cubic chromium nitride by DFT-PBEsol → formation energy from the elements -0.60 eV/atom [experimental value: formation enthalpy = -117.2 kJ/mol (298 K)]
KSb (P2_1/c) by DFT-r2SCAN → formation energy from the elements -0.58 eV/atom [experimental value: formation enthalpy = -0.4271 eV/atom (298.15 K, National Bureau of Standards selected value)]
KIn(TeO3)2 (Pnma) by B3LYP → formation energy from the elements -1.39 eV/atom
K2AgIn3Se6 (C2/c) by PBE+D3 → formation energy from the elements -0.73 eV/atom
L12 TaRh3 by optB88-vdW → formation energy from the elements -0.61 eV/atom
cubic scandium oxide by revPBE+D3 → formation energy from the elements -3.55 eV/atom [experimental value: formation enthalpy = -1910.6 kJ/mol, or -3.9604 eV/atom]
cubic rubidium borohydride (F-43m) by RPBE → formation energy from the elements -0.37 eV/atom [experimental value: RbBH4 (face-centred cubic, Fm-3m): formation enthalpy = -59 kcal/mol (298 K)]
EuGa2Se4 (Fddd) by r2SCAN+rVV10 → formation energy from the elements -1.21 eV/atom
orthorhombic zinc monoantimonide (Pbca) by r2SCAN, corrected for spin-orbit coupling → formation energy from the elements -0.07 eV/atom [experimental value: formation enthalpy = -4.552 kcal/mol, or -0.0987 eV/atom (298 K)]
SiP2O7 (Pa-3) by vdW-DF2 → formation energy from the elements -2.24 eV/atom
cesium bismuth bromide perovskite by revTPSS → formation energy from the elements -1.32 eV/atom
ZrSnS3 (Pnma) by rev-vdW-DF2 → formation energy from the elements -1.21 eV/atom